Computed values

When the Hg2Zn3SeTe4 (11-20) surface (space group R3m) (8.7 Å thick film) is calculated with DFT-PBEsol, the ionization energy is 5.18 eV.

When a (10-10)-oriented film of ScPd2Sn (thickness ≈ 12 Å, indices referred to the ordered cell, Ag substituted for the outermost Pd) is calculated with DFT-r2SCAN, the work function is 3.77 eV.

When a freestanding sheet of ZrPt2S6 (space group C2/m) (2-layer) is calculated with DFT (LDA) (remark: doubtful: the cells may differ in a second way, such as a distortion that only some of them made, so their differences needn't come from the stated change), the ionization energy is 6.18 eV.

When a freestanding sheet of CoTeMoO6 is calculated with DFT-r2SCAN, the lattice constant a is 5.027 Å, the lattice constant b is 5.260 Å and the height between the outermost atoms is 7.517 Å.

We ran DFT-PBEsol on the BaPt4In6 (100) surface (space group I-42m) (10.6 Å thick film) and found that its density of states within about 0.2 eV of the Fermi level is 0.589 states/eV per atom.

We ran HISS on BaZn2 (space group Imma) and found that its theoretical band gap is 0.00 eV.

When Y3ScPt4Ag4 (space group Cm) is calculated with DFT-PBEsol, the formation energy is -0.79 eV/atom.

When the Sn2HgBi2 (100) surface (space group P-1) (17.6 Å thick film) is calculated with DFT-r2SCAN (remark: doubtful: it includes the strain energy of another functional's geometry), the surface energy is 0.41 J/m2.

We ran r2SCAN+rVV10 on Cu2Ru10Ir15Co9 (space group P31m) (near configuration) (remark: doubtful: it includes the strain energy of another functional's geometry) and found that its interaction energy of the pair (negative for attraction) is -0.015 eV.

We ran r2SCAN+D3(BJ)-ATM on Sc3ZrSn2 (space group P-4m2) and found that its density of states within about 0.4 eV of the Fermi level is 0.727 states/eV per atom.

We ran rVV10 on a freestanding sheet of SiTe (space group Cmc21) (2-layer) and found that its cleavage energy is 0.42 J/m2.

We ran DFT-r2SCAN on the ordered InP0.25As0.75 (010) surface (space group Pmn21) (17.1 Å thick film) and found that its surface energy is 0.57 J/m2.

Measurements on IrSi (Pnma) find a work function of 5.08 eV (photoemission in UHV). When the IrSi (010) surface (space group P21/c) (20.5 Å thick film) is calculated with HISS, the work function is 4.78 eV.

We ran DFT-r2SCAN on the (110) surface of CrIr5 (space group P4/mmm) (7.6 Å film) and found that its work function is 5.32 eV.

We ran DFT-r2SCAN on the neutral Vac_In defect (site 2 of 4) in In4AlP4Sb (space group Cm) (supercell of 30 atoms) (remark: doubtful: the moment doesn't fit the electron count, so bands are partly filled on this k-mesh) and found that its net spin moment of the cell is 1.444 μB and its largest spin moment on one atom is 0.359 μB.

When Ca3Hf2TaN6 (space group C2/m) is calculated with DFT-PBEsol (remark: doubtful: it relaxed to a cell whose proportions differ from the given one's by over 8%), the density of states within about 0.4 eV of the Fermi level is 0.154 states/eV per atom.

We ran DFT-PBEsol on the Fe2PtPdNi2 (110) surface (space group P4/mmm) (11.1 Å thick film) and found that its net magnetic moment is 1.31 μB/atom.

We ran DFT-r2SCAN on a neutral N vacancy in Nb3N2 (space group R-3c) (40-atom cell) and found that its density of states within about 0.4 eV of the Fermi level is 0.426 states/eV per atom.

We ran DFT-r2SCAN on BeCd4Se5 (space group I-4) and found that its lattice constant a is 9.348 Å, its lattice constant c is 5.957 Å, its density is 5.444 g/cm³, its mean distance to the nearest neighbour is 2.452 Å and its mean distance from Se to its nearest neighbour is 2.337 Å.

When La substituting for Sr (next to 4 In and 3 Sn) in Sr2InSn (space group P21/m) (1 in 16) is calculated with DFT-r2SCAN, the density of states within about 0.4 eV of the Fermi level is 0.474 states/eV per atom.

We ran MS-B86bl on the (001) surface of PtAg2 (space group P2/m) (12.3 Å film) and found that its density of states within about 0.2 eV of the Fermi level is 0.407 states/eV per atom.

We ran DFT-PBEsol on the Cu_Zn defect (site 3 of 4) in Cd3Zn4O7 (space group Cm) (1 out of 12) and found that its theoretical gap between filled and empty levels is 0.000 eV.

When SrAl2Ge2O8 (space group P-3) is calculated with r2SCAN+D3(BJ)-ATM, the formation energy is -2.69 eV/atom.

When Sc2C3N6 (space group R32) is calculated with PET-OMAD-S (machine-learned potential), the bulk modulus is 92 GPa.

When the neutral Vac_F defect (next to 1 Bi, 8 F, 2 Hg and 1 Na) in NaHgBiF6 (space group P3) (supercell of 27 atoms) is calculated with WC, the net spin moment of the cell is 1 μB and the largest spin moment on one atom is 0.485 μB.

When Mn4FeNi3Ge4 (space group Imm2) is calculated with DFT-r2SCAN (remark: doubtful), the energy of mixing from MnFeGe and MnNiGe in the P63/mmc structure is -3.054 meV/atom.

When RbNbS3 (space group Cm) is calculated with DFT-HSE06, the theoretical widest gap near the Fermi level is 1.755 eV and the theoretical gap between filled and empty levels is 1.755 eV.

We ran PBEsol+DMFT on the Re_Mo defect (site 2 of 2) in WTiMo2S8 (space group Pmm2) (1 out of 4) and found that its largest lasting moment of a d shell in the paramagnet is 0.123 μB and its largest instantaneous moment of a d shell is 1.742 μB.

We ran DFT-PBEsol on the Mg2Pt4Pd2B (101) surface (space group I4/mmm) (13.9 Å thick film) (remark: doubtful) and found that its density of states within about 0.2 eV of the Fermi level is 0.548 states/eV per atom.

When Ru4Sb3AsS4 (space group P1) is calculated with DFT-PBEsol, the volume is 17.6 Å³/atom.

When Li substituting for Mg in Ba2MgAg2 (space group P4/mbm) (1 in 6) is calculated with r2SCAN+SOC, the density of states within about 0.4 eV of the Fermi level is 0.675 states/eV per atom.

We ran DFT-PBEsol on the (11-20) surface of Ti4AuGaC2 (space group P-6m2) (6.1 Å film) and found that its work function is 3.43 eV.